Relaxed structures from a DFT study of B on La's site in La2O3 (P-3m1)

They can include metastable forms and reference structures, such as a clean host or a free molecule. Learned potentials proposed many of the starting structures, and made any amorphous part.

A periodic cell (BLa23O36, charge -1, net moment 1 μB), relaxed in HSE06 with forces of up to 0.20 eV/Å left:
60
Lattice="7.8705 0 -6.1266 -3.9353 6.8161 -6.1266 3.9353 6.8161 6.1266" pbc="T T T"
O 5.894 5.905 -8.455
O 1.919 5.711 -8.248
La 1.831 7.981 -7.693
La 3.947 4.56 -7.65
La 5.916 8.046 -7.615
O 3.863 9.034 -7.327
O 5.743 3.656 -6.376
O 6.18 10.291 -6.214
O 1.924 3.434 -6.089
O 7.883 6.632 -6.059
O -0.223 6.948 -6.064
O 4.056 6.495 -5.981
La 5.864 5.609 -4.674
La -2 5.735 -4.693
La 3.969 8.963 -4.694
La 0.069 9.125 -4.654
La 3.892 2.205 -4.608
La 2.057 5.607 -4.579
La 7.914 9.157 -4.633
La 5.952 12.565 -4.592
O 1.961 7.93 -4.071
O 5.983 7.971 -4.076
O 4 11.286 -4.098
O -0.047 4.583 -3.988
O -2.331 8.61 -3.956
O 5.736 1.097 -3.86
O 8.263 3.932 -3.923
O 3.969 4.404 -3.936
O 7.891 11.391 -3.926
O 6.134 5.556 -2.288
O 2.038 12.477 -2.26
O -0.027 2.302 -2.186
O 9.781 5.759 -2.229
O 0.066 8.976 -2.233
O 7.846 9.049 -2.194
O 3.954 9.128 -2.182
O 3.797 2.314 -2.084
O 1.903 5.553 -2.129
La 4.031 4.643 -1.586
La 2.072 7.844 -1.623
La 5.89 7.866 -1.643
La 3.937 11.329 -1.567
La 1.869 1.084 -1.508
La -0.144 4.566 -1.531
La 9.841 8.005 -1.488
La 0.012 11.363 -1.546
La 7.989 4.514 -1.422
O 0.061 13.363 -0.173
O 3.916 6.773 -0.034
O 7.884 6.788 -0.024
O 1.98 10.344 0.026
O 5.605 3.567 0.077
O 1.712 3.3 0.316
La 5.91 5.646 1.487
La 1.989 5.78 1.512
La 3.95 9.155 1.487
B 1.148 2.961 1.569
O 3.88 4.575 2.172
O 5.852 7.942 2.156
O 1.994 8.005 2.155

A periodic cell (BLa23O36, charge -2), relaxed in HSE06 with forces of up to 0.20 eV/Å left:
60
Lattice="7.8705 0 -6.1266 -3.9353 6.8161 -6.1266 3.9353 6.8161 6.1266" pbc="T T T"
O 3.882 9.211 -8.62
O 2.005 5.636 -8.34
O 5.903 5.645 -8.304
La 5.834 8.003 -7.88
La 1.912 7.929 -7.763
La 3.955 4.469 -7.676
O 0.105 6.728 -6.308
O 5.586 3.498 -6.25
O 3.875 6.96 -6.228
O 5.769 10.179 -6.214
O 7.917 6.575 -5.971
La -1.988 5.546 -4.661
La 5.894 5.6 -4.673
La 1.909 5.751 -4.65
La 3.932 9.055 -4.685
La 3.918 2.291 -4.607
La 7.912 8.941 -4.636
La -0.151 9.161 -4.586
La 5.974 12.497 -4.605
O -1.706 7.658 -4.068
O 5.633 0.982 -3.956
O 0.029 4.498 -3.96
O 3.878 4.603 -4
O 5.897 7.896 -4.035
O 1.914 8.004 -4.01
O 7.875 11.223 -3.994
O 3.946 11.369 -4.024
O 7.804 4.228 -3.94
B 8.542 3.192 -3.388
O 5.957 5.682 -2.276
O 3.941 9.074 -2.27
O 3.9 2.296 -2.158
O 1.933 5.739 -2.237
O 7.881 9 -2.243
O 0.011 2.269 -2.087
O 9.712 5.758 -2.112
O 0.025 9.009 -2.081
O 1.985 12.472 -2.13
La 5.894 7.936 -1.562
La 2.019 7.968 -1.551
La 3.967 11.347 -1.56
La 0.033 4.546 -1.489
La 3.929 4.579 -1.54
La -0.129 11.344 -1.522
La 1.959 1.103 -1.424
La 9.87 7.984 -1.424
La 7.798 4.681 -1.258
O 5.981 3.487 -0.092
O 2.233 3.647 -0.138
O 4.033 6.847 -0.071
O 7.723 6.823 -0.055
O 5.856 10.15 -0.077
O -0.048 13.288 -0.135
O 2.062 10.082 0.021
La 3.932 9.049 1.528
La 1.918 5.516 1.586
La 5.91 5.724 1.585
O 3.989 4.608 2.22
O 2.018 7.888 2.186
O 5.882 7.952 2.262

A periodic cell (BLa23O36, charge -3, net moment 1 μB), relaxed in HSE06 with forces of up to 0.34 eV/Å left:
60
Lattice="7.8705 0 -6.1266 -3.9353 6.8161 -6.1266 3.9353 6.8161 6.1266" pbc="T T T"
B 5.202 8.37 -10.035
O 1.993 5.617 -8.354
O 6.018 5.807 -8.357
La 1.942 7.871 -7.729
La 4.016 4.556 -7.644
La 5.873 8.007 -7.45
O 3.821 9.153 -7.223
O 5.679 3.561 -6.295
O 7.745 13.277 -6.286
O 0.109 6.624 -6.199
O 3.928 6.524 -6.105
O 6.217 10.242 -6.064
O -2.114 8.097 -5.044
La 1.942 5.691 -4.681
La 3.917 9.142 -4.734
La 0.049 9.319 -4.675
La 3.928 2.251 -4.577
La -1.961 5.586 -4.629
La 5.833 5.612 -4.603
La 7.884 9.061 -4.591
La 6.019 12.525 -4.634
O 1.959 8.035 -4.126
O 5.844 7.958 -4.064
O 3.967 11.377 -4.069
O 5.7 1.055 -3.902
O -0.013 4.496 -3.935
O 3.872 4.485 -3.919
O 7.78 4.722 -3.869
O 7.972 11.322 -3.915
O 1.91 5.807 -2.3
O -0.028 9.005 -2.287
O 5.83 5.748 -2.183
O 7.833 9.047 -2.192
O 3.891 9.114 -2.244
O 2.018 12.506 -2.18
O 0.022 2.275 -2.073
O 9.76 5.71 -2.123
O 3.895 2.253 -2.039
La 7.806 4.627 -1.579
La 1.939 7.986 -1.589
La 3.968 11.362 -1.569
La 0.031 4.562 -1.456
La 3.856 4.612 -1.508
La 5.856 7.991 -1.549
La -0.045 11.362 -1.5
La 1.937 1.089 -1.434
La 9.842 7.981 -1.432
O 2.1 3.915 -0.133
O 0.064 6.871 0
O 7.776 6.878 -0.044
O 3.94 6.962 -0.042
O 1.97 10.22 0.029
O 5.808 10.206 -0.034
O 5.589 3.705 0.16
La 5.908 5.73 1.506
La 3.928 9.072 1.536
La 1.867 5.67 1.569
O 3.913 4.664 2.248
O 5.883 7.992 2.216
O 2.002 7.977 2.256

A periodic cell (BLa23O36, charge -4), relaxed in HSE06 with forces of up to 0.30 eV/Å left:
60
Lattice="7.8705 0 -6.1266 -3.9353 6.8161 -6.1266 3.9353 6.8161 6.1266" pbc="T T T"
B 5.278 8.348 -10.042
O 1.989 5.577 -8.369
O 6.049 5.747 -8.293
La 4.015 4.55 -7.658
La 1.943 7.834 -7.734
La 5.848 8.031 -7.531
O 3.792 9.151 -7.217
O 5.627 3.51 -6.27
O 7.711 13.303 -6.296
O 0.166 6.593 -6.237
O 3.875 6.509 -6.115
O 6.189 10.273 -6.067
O -2.012 8.05 -5.075
La 1.939 5.701 -4.678
La 3.907 9.156 -4.745
La 3.912 2.264 -4.579
La -1.982 5.638 -4.581
La 5.816 5.628 -4.636
La 7.883 9.045 -4.623
La 0.01 9.345 -4.631
La 6.031 12.52 -4.633
O 1.956 8.04 -4.125
O 5.835 7.96 -4.095
O 3.955 11.386 -4.067
O 5.647 1.031 -3.905
O -0.008 4.508 -3.925
O 3.872 4.493 -3.917
O 7.746 4.737 -3.893
O 7.979 11.3 -3.933
O 1.925 5.802 -2.292
O 3.907 9.113 -2.259
O 5.824 5.755 -2.213
O 0.039 9.017 -2.236
O 7.828 9.044 -2.221
O 2.016 12.51 -2.156
O 0.017 2.283 -2.057
O 9.732 5.722 -2.119
O 3.9 2.258 -2.028
La 7.798 4.608 -1.603
La 1.965 7.987 -1.573
La 5.862 7.987 -1.557
La 3.956 11.355 -1.556
La 3.874 4.607 -1.503
La -0.06 11.37 -1.495
La 1.939 1.093 -1.406
La 0.06 4.569 -1.448
La 9.836 7.987 -1.427
O 2.113 3.916 -0.123
O 7.737 6.896 -0.063
O 0.112 6.859 0.022
O 3.974 6.974 -0.045
O 1.99 10.181 0.018
O 5.808 10.189 -0.022
O 5.584 3.754 0.162
La 5.906 5.747 1.511
La 3.925 9.086 1.544
La 1.853 5.654 1.578
O 5.875 8.005 2.236
O 3.919 4.706 2.269
O 2.007 7.977 2.258

A periodic cell (BLa23O36, charge +1, net moment 1 μB), relaxed in HSE06 with forces of up to 0.31 eV/Å left:
60
Lattice="7.8705 0 -6.1266 -3.9353 6.8161 -6.1266 3.9353 6.8161 6.1266" pbc="T T T"
O 5.907 5.934 -8.481
O 1.911 5.66 -8.239
La 3.965 4.572 -7.651
La 1.752 7.904 -7.689
La 5.77 8.063 -7.605
O 3.645 9.18 -7.188
O 5.76 3.681 -6.361
O 6.131 10.261 -6.231
O 1.956 3.408 -6.096
O 4.124 6.555 -6.022
O 7.913 6.648 -6.035
O -0.186 6.956 -6.041
La 5.942 5.593 -4.698
La -2.031 5.693 -4.711
La 3.973 9.001 -4.668
La 3.926 2.282 -4.588
La 2.001 5.606 -4.627
La 0.003 9.01 -4.567
La 7.895 9.104 -4.615
La 5.964 12.546 -4.594
O 3.992 11.287 -4.052
O 8.223 3.999 -3.957
O -0.046 4.58 -4.015
O 1.995 7.898 -4.005
O 5.934 7.921 -4
O 3.961 4.531 -3.905
O -2.402 8.659 -3.913
O 7.899 11.358 -3.935
O 5.673 1.061 -3.844
O 9.868 5.739 -2.284
O -0.006 2.324 -2.193
O 1.965 5.618 -2.157
O 6.035 5.607 -2.247
O -0.03 8.925 -2.22
O 3.944 9.018 -2.17
O 7.886 9.054 -2.181
O 2.04 12.484 -2.248
O 3.79 2.351 -2.058
La -0.121 4.598 -1.554
La 4 4.624 -1.574
La 5.96 7.924 -1.571
La 0.028 11.329 -1.552
La 3.928 11.265 -1.577
La 1.857 1.091 -1.487
La 8.012 4.621 -1.479
La 1.978 7.899 -1.549
La 9.879 8.002 -1.491
O 0.064 13.329 -0.179
O 7.907 6.756 -0.068
O 1.947 10.26 -0.054
O 3.936 6.758 -0.042
O 5.792 3.444 0.054
O 1.708 3.298 0.32
La 5.98 5.719 1.528
La 2.062 5.779 1.476
La 3.965 9.137 1.489
B 1.108 3.002 1.567
O 4.004 4.483 2.044
O 2.014 7.999 2.139
O 5.898 7.955 2.163

A periodic cell (BLa23O36, charge +4), relaxed in HSE06 with forces of up to 0.15 eV/Å left:
60
Lattice="7.8705 0 -6.1266 -3.9353 6.8161 -6.1266 3.9353 6.8161 6.1266" pbc="T T T"
O 5.962 5.872 -8.509
O 4.155 9.082 -8.475
O 1.855 5.865 -8.352
La 3.918 4.644 -7.685
La 2.084 8.042 -7.58
La 5.931 7.855 -7.333
O 5.635 3.783 -6.339
O 2.079 3.556 -6.184
O 3.933 6.918 -6.227
O 7.78 6.608 -6.069
O 2.03 10.053 -6.067
O 5.861 10.258 -6.092
O -0.135 6.916 -5.933
O -3.268 7.56 -5.478
La 4.061 2.405 -4.698
La -1.863 5.466 -4.675
La 0.122 9.087 -4.661
La 7.868 9.089 -4.581
La 1.97 5.63 -4.55
La 5.976 5.579 -4.526
La 3.928 9.062 -4.495
La 5.819 12.505 -4.536
O 6.427 1.867 -3.959
O 0.011 4.432 -3.958
O 7.831 11.421 -4.031
O 7.745 3.974 -3.916
O 3.964 4.615 -3.897
O 2.007 7.906 -3.879
O 5.904 7.909 -3.95
O 3.92 11.37 -3.905
B 7.441 2.685 -3.529
O 4.093 2.249 -2.296
O 0.02 2.193 -2.155
O 9.854 5.641 -2.201
O -0.104 8.953 -2.213
O 7.861 9.121 -2.226
O 1.93 5.629 -2.125
O 6.082 5.691 -2.043
O 3.933 9.075 -2.049
O 1.923 12.557 -2.047
La 2.136 1.283 -1.589
La 9.787 7.988 -1.615
La -0.007 11.202 -1.561
La -0.079 4.499 -1.492
La 3.988 4.565 -1.496
La 1.95 7.863 -1.494
La 5.937 7.988 -1.522
La 3.946 11.367 -1.49
La 7.999 4.569 -1.341
O 2.41 3.394 -0.08
O 11.691 6.792 -0.005
O 3.888 6.688 0.119
O 8.199 6.883 0.091
O 1.908 10.233 0.063
La 2.031 5.559 1.492
La 3.95 8.976 1.516
La 5.88 5.731 1.605
O 1.941 7.877 2.126
O 6.011 8.003 2.07
O 4.005 4.5 2.235

A periodic cell (BLa23O36, charge +4, net moment 2 μB), relaxed in HSE06 with forces of up to 0.31 eV/Å left:
60
Lattice="7.8705 0 -6.1266 -3.9353 6.8161 -6.1266 3.9353 6.8161 6.1266" pbc="T T T"
O 5.944 5.9 -8.513
O 1.842 5.867 -8.354
O 4.133 9.101 -8.433
La 3.919 4.646 -7.666
La 2.053 8.034 -7.567
La 5.919 7.86 -7.336
O 5.669 3.78 -6.361
O 3.924 6.928 -6.214
O 2.064 3.529 -6.148
O 7.809 6.633 -6.056
O 5.876 10.262 -6.108
O -0.123 6.937 -5.956
O 1.989 10.053 -6.031
O -3.187 7.601 -5.479
La 4.051 2.391 -4.668
La -1.908 5.49 -4.691
La 1.975 5.615 -4.55
La 6.009 5.563 -4.551
La 0.162 9.016 -4.636
La 7.878 9.108 -4.559
La 3.948 9.033 -4.498
La 5.855 12.483 -4.536
O 0 4.461 -3.98
O 7.83 11.388 -3.975
O 6.382 1.912 -3.901
O 7.774 3.979 -3.905
O 4.001 4.619 -3.898
O 2.009 7.896 -3.862
O 5.924 7.891 -3.948
O 3.94 11.337 -3.927
B 7.426 2.702 -3.492
O 0.046 2.225 -2.201
O 4.024 2.287 -2.226
O 9.875 5.679 -2.189
O -0.105 8.927 -2.236
O 7.864 9.113 -2.193
O 1.966 5.595 -2.107
O 3.947 9.054 -2.053
O 1.931 12.498 -2.133
O 6.064 5.667 -2.037
La 2.087 1.183 -1.649
La 9.822 8.034 -1.561
La 0.008 11.181 -1.59
La -0.103 4.521 -1.522
La 4.049 4.593 -1.531
La 1.954 7.854 -1.474
La 5.964 7.99 -1.51
La 3.941 11.348 -1.504
La 8.04 4.595 -1.332
O 2.122 3.441 -0.1
O 11.76 6.795 -0.008
O 1.876 10.242 0.009
O 3.864 6.68 0.101
O 8.218 6.875 0.091
La 2.019 5.663 1.537
La 3.974 9.02 1.505
La 5.883 5.664 1.562
O 6.014 7.955 2.048
O 1.963 7.923 2.145
O 3.962 4.463 2.172

A periodic cell (BLa23O36, charge -4, net moment 2 μB), relaxed in HSE06 with forces of up to 0.34 eV/Å left:
60
Lattice="7.8705 0 -6.1266 -3.9353 6.8161 -6.1266 3.9353 6.8161 6.1266" pbc="T T T"
O 1.979 5.603 -8.338
O 5.981 5.69 -8.215
La 1.936 7.858 -7.698
La 3.977 4.518 -7.639
La 5.937 7.983 -7.559
O 3.84 9.133 -7.243
O 7.617 13.317 -6.312
O 5.547 3.427 -6.214
O 0.123 6.625 -6.187
O 3.865 6.51 -6.074
O 6.191 10.29 -6.036
O -2.248 8.19 -5.214
La 3.936 9.139 -4.771
La 1.94 5.713 -4.663
La 3.946 2.261 -4.572
La 5.808 5.611 -4.63
La 7.893 9.082 -4.617
La 0.003 9.261 -4.62
La 6.01 12.517 -4.623
La -1.926 5.697 -4.54
O 5.859 7.943 -4.096
O 1.966 8.053 -4.112
O 3.949 11.372 -4.063
O 5.693 1.042 -3.856
O -0.013 4.526 -3.895
O 3.871 4.492 -3.901
O 7.759 4.71 -3.914
B -2.497 8.295 -3.923
O 7.999 11.345 -3.929
O 1.922 5.812 -2.293
O 3.932 9.106 -2.267
O 5.842 5.744 -2.211
O 9.73 5.696 -2.162
O 7.821 9.036 -2.234
O 0.061 9.104 -2.198
O 2.006 12.512 -2.166
O 0.007 2.298 -2.08
O 3.896 2.259 -2.027
La 7.803 4.603 -1.612
La 1.984 7.999 -1.57
La 5.866 7.981 -1.561
La 3.95 11.343 -1.553
La 3.874 4.61 -1.494
La -0.053 11.396 -1.499
La 1.928 1.111 -1.445
La 0.08 4.569 -1.44
La 9.844 7.971 -1.415
O 2.093 3.969 -0.142
O 7.792 6.865 -0.064
O 0.108 6.887 -0.028
O 3.957 6.956 -0.05
O 2.06 10.188 0.017
O 5.794 10.196 -0.031
O 5.603 3.7 0.144
La 5.898 5.714 1.507
La 3.926 9.098 1.539
La 1.867 5.684 1.56
O 3.907 4.657 2.24
O 2.002 7.987 2.25
O 5.879 7.986 2.193

A periodic cell (BLa23O36, charge +4), relaxed in DD-RSH-CAM with forces of up to 0.16 eV/Å left:
60
Lattice="7.8705 0 -6.1266 -3.9353 6.8161 -6.1266 3.9353 6.8161 6.1266" pbc="T T T"
O 5.966 5.87 -8.518
O 4.192 9.134 -8.455
O 1.815 5.853 -8.361
La 3.911 4.654 -7.691
La 2.123 8.045 -7.631
La 5.951 7.815 -7.329
O 5.631 3.771 -6.369
O 3.928 6.912 -6.256
O 2.044 3.541 -6.216
O 7.774 6.59 -6.089
O 2.009 10.009 -6.085
O 5.841 10.292 -6.042
O 7.796 0.278 -5.935
O -0.292 6.936 -5.896
La 4.101 2.386 -4.711
La -1.818 5.432 -4.673
La 0.122 9.063 -4.692
La 7.86 9.11 -4.597
La 1.974 5.593 -4.53
La 5.983 5.566 -4.529
La 3.907 9.022 -4.521
La 5.765 12.389 -4.537
O 7.837 11.444 -4.076
O 5.905 7.896 -3.986
O 6.473 1.951 -3.929
O 7.788 4.032 -3.88
O 0.018 4.392 -3.937
O 3.968 4.605 -3.919
O 1.998 7.86 -3.893
O 3.859 11.322 -3.896
B 7.479 2.753 -3.49
O 4.126 2.229 -2.337
O 7.836 9.14 -2.262
O 9.895 5.662 -2.183
O -0.099 8.938 -2.203
O 0.028 2.15 -2.138
O 1.938 5.599 -2.115
O 3.927 9.039 -2.076
O 6.09 5.698 -2.045
O 1.881 12.555 -2.041
La 9.751 8.015 -1.653
La 2.185 1.282 -1.625
La 5.929 7.995 -1.552
La 0.007 11.168 -1.583
La -0.086 4.474 -1.487
La 3.993 4.533 -1.508
La 1.943 7.831 -1.517
La 3.915 11.325 -1.495
La 8.017 4.609 -1.341
O 2.446 3.334 -0.09
O 1.941 10.233 0.041
O 8.277 6.886 0.082
O 3.886 6.652 0.151
O 0.594 1.022 0.838
La 2.047 5.553 1.499
La 3.954 8.956 1.521
La 5.841 5.718 1.613
O 6.026 7.985 2.046
O 1.924 7.875 2.107
O 3.997 4.474 2.236

A periodic cell (BLa23O36, charge +4, net moment 2 μB), relaxed in DD-RSH-CAM with forces of up to 0.27 eV/Å left:
60
Lattice="7.8705 0 -6.1266 -3.9353 6.8161 -6.1266 3.9353 6.8161 6.1266" pbc="T T T"
O 5.969 5.864 -8.526
O 1.82 5.844 -8.374
O 4.179 9.149 -8.436
La 3.924 4.642 -7.697
La 2.116 8.04 -7.635
La 5.943 7.812 -7.342
O 5.647 3.735 -6.384
O 3.939 6.899 -6.273
O 2.042 3.53 -6.229
O 7.757 6.59 -6.1
O 1.994 10.003 -6.082
O 5.845 10.276 -6.045
O -0.304 6.935 -5.907
O 7.892 0.448 -5.794
La 4.085 2.38 -4.707
La -1.799 5.408 -4.685
La 0.103 9.062 -4.701
La 7.85 9.104 -4.606
La 1.983 5.586 -4.549
La 5.985 5.557 -4.523
La 3.899 9.007 -4.534
La 5.773 12.371 -4.548
O 7.85 11.446 -4.092
O 5.898 7.883 -3.993
O 6.423 2.024 -3.877
O 7.8 4.052 -3.859
O 0.035 4.374 -3.947
O 3.969 4.595 -3.922
O 1.99 7.85 -3.916
O 3.869 11.304 -3.915
B 7.458 2.788 -3.454
O 4.104 2.22 -2.325
O 7.837 9.13 -2.273
O 9.907 5.658 -2.168
O -0.105 8.932 -2.215
O 0.027 2.142 -2.144
O 1.94 5.595 -2.139
O 3.919 9.026 -2.097
O 1.89 12.523 -2.067
O 6.081 5.7 -2.036
La 9.756 8.011 -1.653
La 2.175 1.254 -1.631
La 5.923 7.998 -1.557
La 0.008 11.153 -1.589
La -0.074 4.468 -1.497
La 3.979 4.516 -1.501
La 1.935 7.822 -1.535
La 3.917 11.309 -1.512
La 8.018 4.626 -1.331
O 2.421 3.359 -0.09
O 1.941 10.214 0.033
O 3.868 6.66 0.137
O 8.292 6.885 0.087
O 0.675 1.186 0.974
La 2.035 5.56 1.494
La 3.954 8.934 1.509
La 5.842 5.692 1.607
O 6.023 7.965 2.048
O 1.914 7.878 2.108
O 3.981 4.473 2.229

A periodic cell (BLa23O36, charge +3, net moment 1 μB), relaxed in DD-RSH-CAM with forces of up to 0.13 eV/Å left:
60
Lattice="7.8705 0 -6.1266 -3.9353 6.8161 -6.1266 3.9353 6.8161 6.1266" pbc="T T T"
O 5.95 5.899 -8.523
O 1.86 5.856 -8.353
O 4.12 9.092 -8.443
La 3.926 4.625 -7.663
La 2.056 8.024 -7.573
La 5.922 7.868 -7.334
O 5.665 3.809 -6.344
O 2.062 3.539 -6.191
O 3.936 6.936 -6.221
O 7.757 6.625 -6.077
O 2.036 10.053 -6.063
O 5.863 10.256 -6.096
O -0.125 6.956 -5.954
O -3.299 7.506 -5.521
La 4.072 2.398 -4.67
La -1.911 5.477 -4.696
La 0.13 9.109 -4.678
La 7.883 9.08 -4.552
La 1.955 5.638 -4.545
La 5.976 5.58 -4.526
La 3.93 9.056 -4.499
La 5.857 12.47 -4.532
O -0.009 4.451 -3.985
O 7.838 11.365 -3.976
O 6.403 1.856 -3.909
O 7.693 3.96 -3.877
O 3.957 4.619 -3.914
O 2.017 7.905 -3.88
O 5.906 7.915 -3.942
O 3.935 11.354 -3.905
B 7.405 2.678 -3.489
O 4.077 2.258 -2.288
O 0.028 2.227 -2.18
O 9.85 5.623 -2.233
O -0.112 8.96 -2.226
O 7.876 9.086 -2.194
O 1.918 5.642 -2.131
O 3.932 9.071 -2.056
O 1.957 12.559 -2.077
O 6.079 5.703 -2.041
La 2.125 1.286 -1.571
La 9.821 7.963 -1.61
La 0.014 11.207 -1.57
La -0.115 4.528 -1.522
La 3.972 4.564 -1.499
La 1.94 7.878 -1.516
La 5.938 7.993 -1.521
La 3.949 11.37 -1.499
La 7.997 4.58 -1.351
O 11.677 6.703 -0.061
O 2.471 3.437 -0.026
O 1.875 10.247 0.03
O 3.887 6.685 0.12
O 8.239 6.864 0.113
La 2.069 5.554 1.471
La 3.962 8.999 1.519
La 5.91 5.73 1.617
O 1.966 7.881 2.124
O 6.011 8.005 2.078
O 4.034 4.521 2.243

A periodic cell (BLa23O36, charge +2), relaxed in DD-RSH-CAM with forces of up to 0.16 eV/Å left:
60
Lattice="7.8705 0 -6.1266 -3.9353 6.8161 -6.1266 3.9353 6.8161 6.1266" pbc="T T T"
O 5.925 5.895 -8.554
O 4.048 9.029 -8.444
O 1.925 5.878 -8.343
La 3.941 4.615 -7.662
La 1.973 8.015 -7.496
La 5.899 7.886 -7.366
O 5.687 3.867 -6.341
O 7.757 13.345 -6.288
O 2.091 3.533 -6.177
O 3.961 6.934 -6.166
O 5.849 10.151 -6.187
O 7.75 6.648 -6.062
O 0.067 6.965 -6.016
O 2.055 10.101 -6.041
O -3.178 7.419 -5.548
La -1.995 5.498 -4.75
La 0.126 9.14 -4.667
La 4.006 2.399 -4.632
La 5.96 5.58 -4.533
La 1.943 5.681 -4.544
La 3.977 9.088 -4.49
La 7.891 9.051 -4.539
La 5.957 12.64 -4.535
O -0.018 4.481 -4.031
O 7.814 11.327 -3.967
O 6.312 1.779 -3.897
O 7.596 3.897 -3.862
O 3.942 4.619 -3.903
O 5.919 7.915 -3.901
O 2.039 7.958 -3.877
O 4.028 11.397 -3.931
B 7.325 2.608 -3.487
O 9.803 5.592 -2.261
O -0.126 8.948 -2.273
O 0.015 2.271 -2.189
O 4.007 2.265 -2.239
O 7.916 9.069 -2.164
O 1.905 5.674 -2.136
O 2.043 12.531 -2.094
O 6.072 5.697 -2.027
O 3.964 9.101 -2.049
La -0.137 4.564 -1.556
La 9.869 7.92 -1.569
La 0.016 11.234 -1.561
La 2.025 1.239 -1.482
La 3.955 4.581 -1.501
La 1.949 7.924 -1.518
La 5.966 7.981 -1.5
La 4.014 11.399 -1.521
La 7.982 4.53 -1.358
O 2.468 3.501 0.03
O 1.818 10.198 0.014
O 3.86 6.707 0.084
O 8.2 6.892 0.127
La 2.083 5.565 1.455
La 3.95 9.019 1.522
La 5.969 5.723 1.617
O 1.984 7.883 2.148
O 5.974 7.995 2.08
O 4.064 4.55 2.245

A periodic cell (BLa23O36, charge +1, net moment 1 μB), relaxed in DD-RSH-CAM with forces of up to 0.26 eV/Å left:
60
Lattice="7.8705 0 -6.1266 -3.9353 6.8161 -6.1266 3.9353 6.8161 6.1266" pbc="T T T"
O 5.884 5.845 -8.494
O 4.05 9.028 -8.492
O 1.932 5.848 -8.383
La 3.919 4.57 -7.656
La 1.986 7.988 -7.541
La 5.904 7.886 -7.431
O 5.656 3.861 -6.288
O 7.535 13.204 -6.276
O 2.054 3.523 -6.16
O 0.219 6.806 -6.154
O 3.962 6.945 -6.166
O 5.786 10.169 -6.155
O 2.066 10.108 -6.125
O 7.739 6.662 -6.04
O -1.63 7.717 -5.152
La -2.053 5.47 -4.697
La 3.98 2.395 -4.62
La 5.908 5.599 -4.555
La 0.116 9.183 -4.632
La 5.949 12.545 -4.617
La 1.91 5.678 -4.543
La 7.892 9.012 -4.516
La 3.967 9.087 -4.524
O -0.054 4.474 -3.986
O 6.311 1.786 -3.944
O 7.575 3.913 -3.899
O 3.902 4.605 -3.9
O 5.905 7.92 -3.9
O 2.007 7.975 -3.904
O 7.805 11.263 -3.935
O 3.947 11.377 -3.93
B 7.313 2.621 -3.525
O 9.696 5.559 -2.34
O 3.978 2.249 -2.206
O 1.867 5.718 -2.167
O -0.119 8.973 -2.242
O 0.001 2.246 -2.131
O 6.026 5.697 -2.077
O 7.906 9.019 -2.134
O 3.955 9.106 -2.084
O 2.013 12.568 -2.09
La -0.121 4.536 -1.518
La 3.911 4.605 -1.507
La 9.885 7.82 -1.524
La 1.954 7.963 -1.526
La 5.931 7.965 -1.495
La -0.039 11.327 -1.535
La 3.993 11.409 -1.54
La 1.996 1.241 -1.42
La 7.905 4.519 -1.37
O 2.307 3.677 -0.068
O 3.882 6.773 0.022
O 1.852 10.165 0.022
O 8.097 6.845 0.118
La 2.014 5.57 1.435
La 3.926 9.03 1.536
La 5.953 5.761 1.62
O 5.956 8.02 2.078
O 4.021 4.597 2.211
O 1.993 7.873 2.161

A periodic cell (BLa23O36), relaxed in DD-RSH-CAM with forces of up to 0.20 eV/Å left:
60
Lattice="7.8705 0 -6.1266 -3.9353 6.8161 -6.1266 3.9353 6.8161 6.1266" pbc="T T T"
O 5.911 5.916 -8.503
O 1.909 5.694 -8.241
La 3.968 4.592 -7.671
La 1.819 7.965 -7.709
La 5.863 8.068 -7.668
O 3.824 9.061 -7.35
O 5.772 3.724 -6.39
O 6.146 10.248 -6.188
O 7.897 6.637 -6.057
O 4.095 6.502 -5.979
O -0.19 6.967 -6.023
La 5.893 5.59 -4.712
La -2 5.711 -4.72
La 3.993 8.999 -4.738
La 3.875 2.236 -4.568
La 2.011 5.604 -4.614
La 0.101 9.114 -4.635
La 7.886 9.131 -4.61
La 5.945 12.56 -4.59
O 4 11.273 -4.077
O -0.044 4.571 -4.002
O 2.043 7.904 -4.046
O 5.934 7.927 -4.021
O -2.316 8.654 -3.98
O 5.702 1.086 -3.867
O 8.284 3.955 -3.945
O 3.946 4.483 -3.913
O 7.892 11.379 -3.946
O 6.037 5.602 -2.279
O -0.017 2.312 -2.167
O 1.959 5.625 -2.179
O 9.769 5.758 -2.211
O 0.048 8.961 -2.238
O 3.961 9.02 -2.203
O 7.867 9.073 -2.184
O 2.05 12.453 -2.225
O 3.789 2.311 -2.087
La -0.115 4.596 -1.562
La 4.017 4.589 -1.551
La 2.013 7.89 -1.586
La 5.961 7.909 -1.587
La 3.944 11.258 -1.595
La 1.865 1.064 -1.5
La 7.949 4.537 -1.466
La 9.853 8.005 -1.484
La -0.009 11.346 -1.531
O 0.064 13.346 -0.181
O 7.837 6.788 -0.051
O 3.909 6.75 -0.046
O 5.855 10.209 0.029
O 1.983 10.25 -0.016
O 5.583 3.568 0.096
O 1.756 3.347 0.321
La 5.909 5.643 1.513
La 2.018 5.788 1.526
La 3.946 9.134 1.508
B 1.177 2.999 1.552
O 3.896 4.579 2.207
O 5.856 7.935 2.176
O 1.99 8.011 2.183
